r2SCAN+D3(BJ) gives orthorhombic CdSn₃O₄ in Pmm2 (at 3 GPa) (remark: doubtful) an electronic density of states near the Fermi level (within about 0.2 eV) of 0.080 states/eV per atom.

GGA-PBE predicts that trigonal GaAlBN₃ in P3m1 has an E_form of -0.7 eV atom⁻¹.

GGA-PBE predicts that orthorhombic Ru₂IrCuAl₄ in Pmmm (+1.5% biaxial strain in the (100) plane) has a volume of 14 Å3/atom.

r²SCAN predicts that InAl2BP4 in P3m1 (+1.5% uniaxial strain along [0001], other dimensions held) has a strain energy of 2.989 meV atom⁻¹ and a σ_uniaxial (tensile > 0) of 3.305 GPa.

MACE-MPA-0 (machine-learned potential) predicts that tetragonal Sr₂ZrSnO₆ in P4/mmm has a volume of 14 Å3/atom.

PBE+U predicts that monoclinic FeCo₂Nb₂O₈ in C2/c has a volume of 12 Å3/atom.

HSE06@PBE gives tetragonal Sn₅MgO₆ in P4mm a calculated E_g of 0.9 eV.

GGA-PBE gives Fe₂AlB₂ MAB phase a volume of 9 Å3/atom. In experiments on it, the volume is 9.28 Å³/atom (diffraction).

GGA-PBEsol predicts that Co2GaAl2 in P3m1 has a density of 6.056 g cm⁻³, an average nearest-neighbor distance of 2.398 Å, an a-axis length of 3.982 Å, a c of 4.822 Å and an average distance from the Co site to its 11 nearest neighbors of 2.509 Å.

r²SCAN gives orthorhombic tantalum pentoxide in Pmm2 (-2% biaxial strain in the (001) plane) an a-axis length of 3.763 Å, a unit cell dimension b of 7.187 Å, a c of 6.285 Å, a density of 8.634 g cm⁻³, an average nearest-neighbor distance of 1.917 Å and a d_min(O–first shell) of 1.899 Å. In the lab, unstrained Ta2O5 (β, orthorhombic) shows a density of 8.18 g/cm³.

GGA-PBE gives NiAs-type titanium arsenide (started as NiAs type) an E_form of -0.9 eV atom⁻¹.

PBE+U gives tetragonal FeBF₅ in P4/n a total magnetic moment per atom of 0.0 μB/atom.

HSE06@PBE predicts that LaNbSe4 in I41/a (-2% biaxial strain in the (001) plane) has a calculated E_g of 1.8 eV.

PBE+D3(BJ)+U predicts that hexagonal EuIn₂As₂ in P6₃/mmc has a calculated E_g of 0.0 eV. Experimentally, EuIn2As2 (P63/mmc) has a band gap of 0.1 eV (doped, infrared interband onset).

PET-OMat-S+D3(BJ) (machine-learned potential) gives trigonal ordered ZnS₀.₆₂₅Se₀.₃₇₅ in P3m1 (+2% biaxial strain in the (0001) plane) a volume of 21 Å3/atom.

AM05 gives rhombohedral lanthanum vanadite in R3̄c an electronic density of states near the Fermi level (within about 0.2 eV) of 0.586 states/eV per atom, a near-E_F spin polarization of 84.88 % and a highest spin magnetic moment among all atomic sites of 1.681 μB. Measurements on LaVO3 (phase not stated) find an ordered moment of 1.31 μB (for V, 4.2 K).